DFT results

| formula | symmetry | system | method | volume [Å³ per atom] | measured |
|---|---|---|---|---|---|
| Ga3BN2Sb2 | Pm | - | HSE06+D3(BJ) | 15.8 | - |
| ruthenium metal (Ru) | - | biaxially strained by +1.6% in the (0001) plane | CHGNet 0.3.0 (machine-learned potential) | 14.1 | unstrained Ru (P63/mmc): volume 13.55 Å³/atom (diffraction) |
| orthorhombic Mn$_{4}$Fe$_{3}$Ni | Fmmm | - | GGA-PBEsol | 10.8 | - |
| orthorhombic AuCuPdSn | Ama2 | - | r2SCAN meta-GGA | 16.4 | - |
| hexagonal YSeH | P$\bar{6}$m2 | - | GGA-PBEsol | 16.0 | - |
| K2PdF3I | Amm2 | - | GGA-PBEsol | 20.9 | - |
| Ta2Sn | I4/mmm | - | r2SCAN+SOC | 18.9 | - |
| quaternary Heusler CrFeCoGe | F-43m | - | r2SCAN+rVV10 | 11.3 | - |
| trigonal B$_{4}$NP$_{2}$As | P3m1 | - | TPSS | 10.9 | - |
| monoclinic ordered Zn$_{0.75}$Hg$_{0.25}$S$_{0.25}$Se$_{0.75}$ | Pm | - | HSE06 hybrid DFT | 23.8 | - |
| rhombohedral Ba$_{2}$IrNiZn$_{6}$ | R$\bar{3}$m | uniaxial strain ∥ [1$\bar{1}$00]: +1% | PET-OMat-S (machine-learned potential) | 22.4 | - |
| trigonal ordered In$_{0.125}$Ga$_{0.875}$Se$_{0.625}$S$_{0.375}$ | P3m1 | P = 3 GPa | r2SCAN+D3(BJ) | 22.2 | - |